compound & symmetry & case & functional & remark & ΔHf [eV atom⁻¹] & experiment \\
\hline
orthorhombic Ti3PtPd2Ge3 & #38 & - & r²SCAN & doubtful: it includes the strain energy of another functional's geometry & -0.75 & - \\
tetragonal NdAu2Sn2 & #139 & - & PBEsol & - & -0.53 & - \\
Ta3VS10 & Pm & - & PBE & doubtful: it includes the strain energy of another functional's geometry & -0.59 & - \\
C15 ZrMn2 & Fd-3m & spins ferromagnetic & PBE & - & -0.21 & ZrMn2 (P63/mmc): formation enthalpy -66.6 kJ/mol (high-temperature drop calorimetry) \\
1T-VTe2 & #164 & - & PBE+D3(BJ) & - & -0.29 & - \\
hexagonal GaBP2 & #187 & - & PBE & doubtful: it includes the strain energy of another functional's geometry & 0.44 & - \\
CsGaF4 & I-4m2 & - & RPBE & - & -2.60 & - \\
monoclinic LuGa3O6 & #8 & - & revPBE & doubtful: it includes the strain energy of another functional's geometry & -2.09 & - \\
Cr2Fe2C & P4/mmm & - & vdW-DF & doubtful & 0.19 & - \\
rhombohedral SrLa2TiO6 & #155 & - & PBE & doubtful: it includes the strain energy of another functional's geometry & -2.93 & - \\
trigonal Pb3Si3CGe5 & #156 & - & SCAN & doubtful: it includes the strain energy of another functional's geometry & 0.42 & - \\
V2OSeI2 & P4mm & - & PBE & - & -0.93 & - \\
TlI-type AgCl & Cmcm & - & PBE & - & -0.47 & AgCl (chlorargyrite, Fm-3m): formation enthalpy -127.1 kJ/mol (298.15 K) \\
Pt2PdNiGe4 & Pm & - & PET-OMat-S (machine-learned potential) & - & -0.41 & - \\
NiGe & P213 & - & LDA & - & -0.13 & - \\
trigonal ordered CdS0.25Se0.5Te0.25 & #156 & - & AM05 & doubtful: it includes the strain energy of another functional's geometry & -0.50 & - \\